Formula  Space group  Case  Functional  Remark  Result  lab value
FeKO3  R-3, rhombohedral  -  HSE06 hybrid DFT  -  calculated lowest direct bandgap 2.437 eV; highest spin magnetic moment among all atomic sites 2.882 μ_B  -
cubic double perovskite TaAlSr2O6  -  under uniaxial strain of +2% in the [110] direction, other dimensions fixed  TPSSh  -  calculated lowest direct bandgap 4.494 eV; median optical transition energy 10.19 eV  -
C16H8Br2N2O2  P21/c, monoclinic  -  HSE06+D3  -  calculated lowest direct bandgap 1.652 eV  C16H8Br2N2O2 (P21/c): optical gap = 1.71 eV (film, 20 nm, UV-vis absorption)
C6H2Cl2O4  P21/c, monoclinic  -  HSE06+D3(BJ)  -  calculated lowest direct bandgap 2.075 eV; directionally averaged hole effective mass (harmonic mean) 3.101 mₑ  -
CdCa2BaSi2O8  P-3m1, trigonal  -  WC  -  calculated lowest direct bandgap 3.966 eV  -
Sr2LuInTe4  P2/m  at 1 GPa  HSE06 hybrid DFT  -  calculated lowest direct bandgap 0.934 eV  -
ordered Al0.5In0.5Te0.5S2.5  P1, triclinic  -  HSE06 hybrid DFT  -  calculated lowest direct bandgap 2.668 eV; directionally averaged hole effective mass (harmonic mean) 1.071 mₑ  -
MgZnS2  P3m1  -  HSEsol  -  calculated lowest direct bandgap 3.592 eV; directionally averaged hole effective mass (harmonic mean) 0.518 mₑ  -
ordered Mg0.5Zn0.5O  P3m1, trigonal  -  PBE0@PBE  -  calculated lowest direct bandgap 4.357 eV  Mg0.5Zn0.5O (alloy, P63mc): band gap = 4.5 eV (film)
MgCdSeTe  R3m  -2% biaxial strain in the (10-10) plane  evGW0@PBEsol  -  calculated lowest direct bandgap 1.927 eV  -
Bi2O2S  Pnnm, orthorhombic  -  r2SCAN meta-GGA  -  calculated lowest direct bandgap 1.630 eV  -
PbTe  P63mc, hexagonal  constrained to the HgTe lattice  PBE0  doubtful  calculated lowest direct bandgap 1.272 eV  unstrained PbTe (rocksalt, Fm-3m): smallest direct gap = 0.32 eV (300 K)